DFT results

GaSb3As4 (space group P-3m1, trigonal) (in the unit cell of GaAl3As4) was studied in GGA-PBEsol (remark: without LO-TO splitting), where its highest phonon wavenumber at q = 0 (without LO–TO splitting) equals 247 1/cm.
AgAuSn2 (space group P4/mmm, tetragonal) was studied in r2SCAN+rVV10+SOC, where its ΔEf equals 0.13 eV per atom.
ZrPd5 (space group Cmmm, orthorhombic) was studied in RPA@r2SCAN, where its ΔEf equals -0.62 eV per atom.
Within GW (G0W0@PBE), Ca2SSe (space group P-4m2) is found to have a calculated VBM–CBM gap of 4.53 eV.
Within r²SCAN, VIr2Rh (space group P4/mmm, tetragonal) is found to have an atomic volume of 13.7 Å³/atom.
Within HSE06, ScLaPt2Al2 (space group P-3m1) (at 4 GPa) is found to have a calculated VBM–CBM gap of 0.00 eV.
Within HSEsol, TiPtAl2 (space group P4/mmm, tetragonal) is found to have a calculated VBM–CBM gap of 0.00 eV.
Within HSE06, NbZr5C6 (space group P-3m1, trigonal) is found to have an average DOS within approximately ±0.4 eV of the Fermi level of 0.168 states/eV per atom.
Within HSE12, GeHfO3 (space group R3m, rhombohedral) is found to have a calculated VBM–CBM gap of 5.09 eV.
Within GGA-PBEsol, BaAuGa2Al (space group I-4m2, tetragonal) is found to have an average DOS within approximately ±0.2 eV of the Fermi level of 0.445 states/eV per atom, a G_VRH of 29.36 GPa, a Young's modulus E in the Hill approximation of 76.49 GPa, an elastic modulus C11 of 112.7 GPa, an elastic modulus C12 of 23.63 GPa and an elastic modulus C13 of 53.20 GPa.
Within GGA-PBEsol, Al3Ga5P3As4Sb (space group Pm, monoclinic) is found to have a ΔEf of -0.34 eV per atom.
Within TPSS, TaIrSi (space group F-43m, cubic) is found to have a mh* (harmonic average over directions) of 0.696 m₀.
SrPbFeBiO6 (space group F-43m, cubic) (in the unit cell of SrPbFeNbO6) was studied in LDA+SOC, where its calculated VBM–CBM gap equals 0.00 eV.
Within r²SCAN, ScZn2GaAl (space group Imm2, orthorhombic) is found to have an atomic volume of 16.9 Å³/atom.
Ag2Zn3Al (space group R-3m) was studied in PET-MAD-S 1.6 (machine-learned potential), where its elastic modulus C44 equals 34.69 GPa, its Poisson's ratio (Hill) equals 0.324, its polycrystalline longitudinal sound velocity equals 4.242 km/s, its transverse sound velocity vt of the polycrystalline aggregate equals 2.166 km/s and its Debye temperature ΘD from the average sound velocity equals 290.5 K.
Ga3PAs2 (space group P3m1, trigonal) was studied in PBEsol on HSE06 bands + spin-orbit coupling, where its orientation-averaged electron mobility at 300 K equals 4168 cm²/(V s), its basal-plane electron mobility at 300 K equals 4290 cm²/(V s), its electron mobility (∥ c, 300 K) equals 3924 cm²/(V s), its μn (∥ stress, 300 K) equals 3924 cm²/(V s), its electron mobility μe at 300 K averaged over directions normal to the stress axis equals 4290 cm²/(V s) and its directionally averaged hole mobility at 300 K equals 532.1 cm²/(V s).
V2Co2SiGe (space group P-4m2, tetragonal) was studied in RPA@r2SCAN, where its mixing energy relative to VCoGe and VCoSi in the F-43m structure equals -0.038 meV atom⁻¹.
KRb2Cu3P2 (space group R-3m, rhombohedral) was studied in HSE06, where its calculated VBM–CBM gap equals 2.09 eV.
In3AlSb2As2 (space group R3m, rhombohedral) was studied in HSE06, where its calculated VBM–CBM gap equals 0.00 eV.
Within HSE12+SOC, WNi2Au (space group P4/mmm) is found to have an average DOS within approximately ±0.2 eV of the Fermi level of 0.325 states/eV per atom and an average Fermi velocity of 7.024 10⁵ m/s.
NaFeS2 (space group C2/m, monoclinic) was studied in r²SCAN (remark: not the ground state; doubtful), where its ΔEf equals -0.65 eV per atom.
HfTi3Zn2 (space group P-3m1, trigonal) (in the unit cell of HfTi3Al2) was studied in PBEsol+SOC, where its average DOS within approximately ±0.2 eV of the Fermi level equals 1.483 states/eV per atom, its maximum spin magnetic moment on a single atom equals 0.419 μ_B and its maximum absolute local orbital moment equals 0.008 μ_B.
Within HSE06+D3(BJ), TeSe2 (space group C2/m, monoclinic) (uniaxially strained by -1% along [001]) (remark: doubtful: it relaxed to a cell whose proportions differ from the given one's by over 8%) is found to have a calculated minimum vertical band gap of 0.969 eV, a total energy per atom referenced to zero strain of 0.459 meV atom⁻¹ and a uniaxial tensile stress (negative in compression) of -0.552 GPa.
Ga3TeSe2 (space group Cm) was studied in PET-OMAD-S+D3(BJ) (machine-learned potential), where its compression modulus equals 34 GPa.
Within mBJ, Cs4Pt2S2TeSe (space group Cm, monoclinic) (remark: doubtful) is found to have an average electron effective mass of 1.15 m₀.
Within HSE06, In2Al2N3Sb (space group Pm, monoclinic) (+3% equibiaxial strain in (100), other strain components zero) is found to have an average DOS within approximately ±0.2 eV of the Fermi level of 0.080 states/eV per atom, a total energy per atom referenced to zero strain of 22.30 meV atom⁻¹ and an average in-plane stress (σxx + σyy)/2 (tensile > 0) of 6.776 GPa.
Y2HfTi3Ir4 (space group C222, orthorhombic) was studied in GGA-PBEsol, where its average DOS within approximately ±0.4 eV of the Fermi level equals 0.855 states/eV per atom, its G_VRH equals 36.02 GPa, its Young's modulus E in the Hill approximation equals 100.3 GPa, its maximum zone-centre phonon frequency ω_max of the modelled cell equals 323.3 1/cm, its mixing energy relative to YTi2Ir2 and YHf2Ir2 in the I4/mmm structure equals 12.24 meV atom⁻¹ and its Poisson's ratio (Hill) equals 0.392.
Within HSE06, cadmium germanium nitride (space group I-42d, tetragonal) ((001) in-plane biaxial strain of +1.6%) is found to have a calculated VBM–CBM gap of 1.96 eV.
Within r2SCAN+D3(BJ), HfTiS4 (space group P2/m, monoclinic) is found to have a maximum zone-centre phonon frequency ω_max of the modelled cell of 368.7 1/cm.
In the lab, CuPS3 (P42/mnm) shows a band gap of 2.2 eV (298 K, UV-vis diffuse reflectance). Within DD-r2SCANH, CuPS3 (space group P42/mnm, tetragonal) is found to have a calculated minimum vertical band gap of 2.558 eV.
cubic perovskite PbMoO3 (space group Pm-3m) was studied in r2SCAN+rVV10, where its atomic volume equals 12.6 Å³/atom.
hafnium germanate (space group I-4m2, tetragonal) was studied in r²SCAN, where its mh* (harmonic average over directions) equals 3.525 m₀.